Simulation summary

Crystal & Space group & Case & observed & Theory & Remark & Result \\
\hline
lead tin sulfide PbSn$_2$S$_3$ & P$\bar{3}$m1, no. 164 & (11$\bar{2}$0)-oriented surface, 4.1 Å slab & - & hybrid DFT (HSE06) & - & calculated lowest direct bandgap 2.213 eV \\
gadolinium palladium antimonide GdPdSb & - & thin film exposing the (10$\bar{1}$0) face, around 8 Å in thickness & - & DFT (r2SCAN) & - & total magnetic moment per atom 2.34 Bohr magnetons per atom \\
RbK2I3 & Immm, #71 & - & - & DFT (PBEsol) & - & orientationally averaged effective hole mass (harmonic average) 1.011 m₀; Voigt–Reuss–Hill shear modulus 5.79 GPa; VRH-averaged elastic modulus E 14.92 GPa; Hill-averaged Poisson ratio 0.288; polycrystalline longitudinal elastic wave velocity v$_l$ 2.408 km/s \\
strontium cadmium phosphide Sr$_3$Cd$_2$P$_4$ & C2/m, no. 12 & C dopant on a P site (C$_{P}$) (8-fold site), site fraction 1/16 & - & DFT (PBEsol) & - & substitutional energy 3.62 eV \\
Fe-Ir-In compound FeIr$_5$In$_4$ & P4/mmm, no. 123 & - & - & DFT (r2SCAN) & - & V/N 16.1 Å^3/atom \\
ScAlO3 & - & (010) film, about 8 Å thick (on the ordered crystal's own axes) & - & hybrid DFT (HSE06) & - & electron affinity 1.49 eV \\
SrSiVBiO$_8$ & P3, no. 143 & - & - & hybrid DFT (HSE06) & - & electron effective mass 0.76 m₀ \\
MgO2 & Pa-3 & Be substituting for Mg, 1 in 16 & - & hybrid DFT (HSE06) & - & substitutional energy 1.67 eV \\
Ba5SrZn6Ga2 & P1 & far pair & - & hybrid DFT (HSE06) & doubtful: it includes the strain energy of another functional's geometry & pair binding energy (negative = bound) 0.049 eV \\
Ca3Au2AgIn3 & P31m & neutral Au vacancy, 27-atom cell & - & DFT (PBEsol) & - & mean density of states in a window of roughly ±0.4 eV centred on E$_F$ 0.539 states/eV per atom \\
Zn$_2$Mg$_8$S$_8$TeSe & Cm, no. 8 & - & - & DFT (r2SCAN) & - & V/N 23.2 Å^3/atom \\
Al3GaInSb5 & Cm, #8 & - & - & DFT (PBEsol) & - & orientationally averaged effective hole mass (harmonic average) 0.119 m₀; Voigt–Reuss–Hill shear modulus 27.35 GPa; VRH-averaged elastic modulus E 69.60 GPa; Hill-averaged Poisson ratio 0.273; theoretical Vickers hardness (H$_v$, empirical model) 4.129 GPa \\
HfSnS2Te2 & P-3m1 & neutral Sn-on-Hf antisite, 24-atom cell & - & DFT (r2SCAN) & - & mean density of states in a window of roughly ±0.4 eV centred on E$_F$ 0.216 states/eV per atom \\
CoScBN & P4/nmm, no. 129 & (100)-oriented surface, 8.2 Å slab & - & hybrid DFT (HSE06) & doubtful: it includes the strain energy of another functional's geometry & specific surface energy 2.52 J/m^2 \\
Mg-Zn-Sn compound MgZnSn & Cmc2$_1$, no. 36 & Co dopant on a Zn site (Co$_{Zn}$), site fraction 1/8 & - & GAM & - & mean density of states in a window of roughly ±0.4 eV centred on E$_F$ 0.377 states/eV per atom \\
cadmium lead tin sulfide Cd$_3$Pb$_2$Sn$_3$S$_8$ & Pmm2, no. 25 & - & - & revM06 & doubtful: it includes the strain energy of another functional's geometry & ΔE$_{mix}$ vs. Pmm2 Pb$_5$Sn$_3$S$_8$ and Pmm2 Cd$_5$Sn$_3$S$_8$ 41.20 meV atom⁻¹ \\
W-Mo compound WMo$_3$ & P2/m, no. 10 & - & - & hybrid DFT (HSE06) & - & mean density of states in a window of roughly ±0.4 eV centred on E$_F$ 0.444 states/eV per atom \\
In4AlP3Sb2 & I-4m2 & Te substituting for Sb, 1 in 6 & - & hybrid DFT (HSE06) & doubtful: it includes the strain energy of another functional's geometry & substitutional energy 0.56 eV \\
Pd2NiAu3Sn6 & C2/m & - & - & DFT (r2SCAN) & - & shortest nearest-neighbor distance 2.615 Å \\
sodium lithium hafnium oxide Na$_2$Li$_2$HfO$_4$ & C2/m, no. 12 & (001)-oriented surface, 12.2 Å slab & - & hybrid DFT (HSE06) & - & calculated E$_g$ 4.27 eV \\
Fe-Co compound FeCo$_4$ & R$\bar{3}$m, no. 166 & - & Fe0.2Co0.8 (alloy): saturation moment per atom = 1.95 μB & DFT (r2SCAN) & - & total magnetic moment per atom 2.05 Bohr magnetons per atom \\
CsClF$_6$ & R$\bar{3}$m, no. 166 & (11$\bar{2}$0)-oriented surface, 8.6 Å slab & - & DFT (r2SCAN) & - & average nearest-neighbour interatomic distance 1.964 Å; film thickness (nucleus to nucleus) 8.299 Å; shortest nearest-neighbor distance 1.769 Å \\
monoclinic vanadium ditelluride & - & 2D slab, 1 ML & VTe2 (P-3m1): work function = 4.7 eV (film, 1 layer, (001) face, 300 K, synchrotron photoemission) & HSE03 & doubtful & vacuum work function 5.46 eV \\
Zr-Bi compound ZrBi & P4/nmm, no. 129 & (001)-oriented surface, 18.8 Å slab & - & hybrid DFT (HSE06) & - & mean density of states in a window of roughly ±0.2 eV centred on E$_F$ 0.460 states/eV per atom \\
Fe-Pt-Ni compound Fe$_6$PtNi$_2$ & C2/m, no. 12 & (001)-oriented surface, 10.5 Å slab & - & DFT (PBEsol) & - & specific surface energy 2.76 J/m^2 \\
iridium nickel germanide IrNi$_2$Ge & P4/mmm, no. 123 & Cu dopant on an Ir site (Cu$_{Ir}$), site fraction 1/8 & - & DFT (r2SCAN) & - & mean density of states in a window of roughly ±0.4 eV centred on E$_F$ 0.720 states/eV per atom \\
Al$_2$In$_2$P$_3$As & P3m1, no. 156 & (11$\bar{2}$0)-oriented surface, 10.1 Å slab & - & DFT (LDA) & - & electron affinity 4.04 eV \\
LiNbO3-type zinc metagermanate & - & Fe dopant on a Zn site (Fe$_{Zn}$), site fraction 1/8 & - & r²SCAN+rVV10 & doubtful: the run may have ended in a false, metastable or unconverged electronic or spin state & calculated largest gap near E$_F$ 1.562 eV; calculated HOMO-LUMO gap 0.000 eV \\
stannite-type SnHgCu$_2$Te$_4$ & - & Ag dopant on a Cu site (Ag$_{Cu}$), site fraction 1/8 & - & PET-OMAD-S (machine-learned potential) & - & substitutional energy 0.11 eV \\
ZnAg$_2$SiTe$_4$ & I$\bar{4}$, no. 82 & Sb dopant on a Si site (Sb$_{Si}$), 12.5% Sb doping & - & DFT (r2SCAN) & - & net spin magnetic moment per cell 1 Bohr magnetons; largest local spin magnetic moment μ$_{spin}$ 0.116 Bohr magnetons \\
Mg-Ru-Sn compound Mg$_2$Ru$_2$Sn & - & thin film exposing the (100) face, ~10 Å thick, indexed on the ordered crystal's axes, outermost Mg replaced by Ag & - & DFT (PBEsol) & - & vacuum work function 4.44 eV \\
Sc-Ti-Ni compound ScTiNi & P$\bar{6}$2m, no. 189 & Nb dopant on a Sc site (Nb$_{Sc}$), site fraction 1/9 & - & hybrid DFT (HSE06) & doubtful: it includes the strain energy of another functional's geometry & substitutional energy 0.88 eV \\